Q: What does PET-MAD-S 1.6 (machine-learned potential) give for PdIn (space group P3m1, #156)?
A: The cell volume per atom is 19 Å³/atom.

Q: What does DFT-r2SCAN give for TiCr$_{3}$S$_{6}$ (space group R3, #146) (remark: doubtful)?
A: The cell volume per atom is 17 Å³/atom.

Q: What does DFT-PBE give for K$_{3}$BiNb$_{2}$O$_{9}$ (space group P4mm, #99) (ε$_{biax}$ = +2.4% in the (001) plane)?
A: The cell volume per atom is 14 Å³/atom.

Task: estimate the rigid-ion Morse (force field) result for Ba3SnTi2O9 (space group P4/mmm) (at 8 GPa).
Answer: cell volume per atom 13 Å³/atom

Q: What does optB88-vdW give for TaPtS$_{4}$ (space group P2/m, #10) (pressurized to 1.5 GPa)?
A: The cell volume per atom is 20 Å³/atom.

Task: estimate the DFT (LDA) result for ZnCd$_{2}$F$_{2}$Br$_{4}$ (space group I4/mmm, #139).
Answer: cell volume per atom 29 Å³/atom

Task: estimate the DFT-PBEsol result for LuPtCu$_{4}$ (space group F-43m, #216).
Answer: cell volume per atom 14 Å³/atom

Experiment gives Cs2TiF6 (P-3m1) a volume of 18.59 Å³/atom (295 K, diffraction).
Task: estimate the DFT-PBEsol result for Cs$_{2}$TiF$_{6}$ (space group P-3m1, #164).
Answer: cell volume per atom 18 Å³/atom

Experiment gives unstrained B (R-3m) a volume of 7.32 Å³/atom (diffraction).
Task: estimate the DFT-PBEsol result for alpha-rhombohedral B (uniaxial strain ε = +1.5% along [1-100]).
Answer: cell volume per atom 7 Å³/atom

Task: estimate the DFT-PBE result for WMoO$_{6}$ (space group P4/nmm, #129) (ε$_{biax}$ = +0.5% in the (110) plane).
Answer: cell volume per atom 15 Å³/atom

Task: estimate the DFT-PBE result for Mn$_{3}$FeP$_{4}$ (space group Pm, #6).
Answer: cell volume per atom 12 Å³/atom

Q: What does rev-vdW-DF2 give for In$_{3}$GaTe$_{2}$Se$_{2}$ (space group P3m1, #156) (ε$_{biax}$ = +1.6% in the (0001) plane)?
A: The cell volume per atom is 32 Å³/atom.

As measured, Zn (P63/mmc) has a volume of 15.21 Å³/atom (diffraction).
Q: What does PET-OMAD-S (machine-learned potential) give for Zn (space group P6/mmm, #191)?
A: The cell volume per atom is 14 Å³/atom.

Task: estimate the DFT (LDA) result for GeSi$_{3}$O$_{8}$ (space group Immm, #71).
Answer: cell volume per atom 8 Å³/atom

Task: estimate the DFT-r2SCAN result for Cs$_{3}$YBr$_{6}$ (space group Fm-3m, #225).
Answer: cell volume per atom 47 Å³/atom

Task: estimate the DFT-r2SCAN result for Ge$_{9}$Si (space group I-4m2, #119) (ε$_{biax}$ = +1.2% in the (001) plane).
Answer: cell volume per atom 23 Å³/atom

In experiments on unstrained MgNd (Pm-3m), the volume is 28.76 Å³/atom (diffraction).
Q: What does DFT-r2SCAN give for MgNd (space group P4/mmm, #123) (ε$_{biax}$ = -2% in the (001) plane)?
A: The cell volume per atom is 31 Å³/atom.

Task: estimate the DFT-PBE result for VPdGe (space group P4/nmm).
Answer: cell volume per atom 15 Å³/atom

Experiment gives ZnS (F-43m) a volume of 20.51 Å³/atom (diffraction).
Task: estimate the DFT-PBE result for zincblende ZnS (space group F-43m, #216).
Answer: cell volume per atom 20 Å³/atom

Task: estimate the DFT-r2SCAN result for Hg$_{2}$SeTe (space group P3m1, #156) (uniaxial strain ε = +3% along [11-20]).
Answer: cell volume per atom 33 Å³/atom

Q: What does DFT-PBEsol give for SnGeSi$_{2}$O$_{8}$ (space group P3, #143) (pressurized to 4 GPa)?
A: The cell volume per atom is 17 Å³/atom.

Task: estimate the EAM (force field) result for Fe$_{5}$Pt$_{3}$Ni$_{2}$ (space group P4/mmm, #123).
Answer: cell volume per atom 12 Å³/atom

Task: estimate the DFT-PBE result for TaRuCo2 (space group P4/mmm).
Answer: cell volume per atom 13 Å³/atom

Task: estimate the DFT-PBEsol result for ZrW2MoN4 (space group P3m1) (+3% uniaxial strain along [11-20]).
Answer: cell volume per atom 11 Å³/atom

Measurements on LaCuOSe (P4/nmm) find a volume of 18.19 Å³/atom (diffraction).
Q: What does PET-OMAD-S+D3(BJ) (machine-learned potential) give for LaCuOSe (space group P4/nmm, #129) (remark: doubtful: it relaxed to a cell whose proportions differ from the given one's by over 8%)?
A: The cell volume per atom is 17 Å³/atom.

Q: What does GFN1-xTB (tight binding) give for Si6Ge3CSn2 (space group Cm) (-0.75% biaxial strain in the (001) plane)?
A: The cell volume per atom is 21 Å³/atom.

Task: estimate the AM05 result for GeBiInTe$_{4}$ (space group I-4m2, #119).
Answer: cell volume per atom 31 Å³/atom

Q: What does DFT-PBEsol give for HfTa$_{2}$MoC$_{4}$ (space group R3m, #160) (uniaxial strain ε = +3% along [1-100])?
A: The cell volume per atom is 11 Å³/atom.

Q: What does SevenNet-l3i5+D3(BJ) (machine-learned potential) give for BaZrSi$_{2}$O$_{7}$ (space group Imma, #74)?
A: The cell volume per atom is 11 Å³/atom.

Q: What does DFT-PBE give for AuSbS$_{2}$ (space group C2/m, #12)?
A: The cell volume per atom is 22 Å³/atom.

Q: What does PET-OMat-S (machine-learned potential) give for Ga$_{2}$CS (space group R3m, #160) (uniaxial strain ε = -2% along [0001])?
A: The cell volume per atom is 16 Å³/atom.

Q: What does SevenNet-0 (machine-learned potential) give for MnFe$_{2}$CoB$_{2}$ (space group Cm, #8) (ε$_{biax}$ = -1.6% in the (001) plane)?
A: The cell volume per atom is 9 Å³/atom.